* CsScTe₂ (space group #160): r²SCAN V/N 36.4 A^3/atom
* AcSCl (space group #216), -0.5% biaxial strain in the (111) plane: r²SCAN static dielectric constant κ 11.8
* RuCuAl (space group #69): SevenNet-0 (machine-learned potential) (remark: doubtful: it relaxed to a cell whose proportions differ from the given one's by over 8%) softest optical mode frequency at q = 0 (negative if unstable) -111.5 1/cm
* W3Ge (space group P4/mmm): HISS V/N 15.3 A^3/atom
* ordered Mg₀.₅Cd₁.₅Pd (space group #191): PET-OMat-S (machine-learned potential) V/N 21.0 A^3/atom
* Ba₃ZnCdSb₄ (space group #8): WC computed band-gap energy 0.00 eV
* moganite (silica), +0.5% biaxial strain in the (010) plane: SCAN+rVV10 V/N 12.3 A^3/atom [experimental value: unstrained SiO2 (C2/c): volume = 12.67 Å³/atom (298 K, diffraction)]
* Zr₄RuRh (space group #123): r²SCAN N(E) within ~0.2 eV of EF 0.740 states/eV per atom, Drude ħω_p (rms average over x, y and z) 3.810 eV, intraband plasma energy for polarisation parallel to the basal plane 4.274 eV, Drude ħω_p (c-axis component) 2.650 eV, directionally averaged resistivity–mean free path product 14.02 10⁻¹⁶ Ω m², ρ0λ within the basal plane 11.27 10⁻¹⁶ Ω m²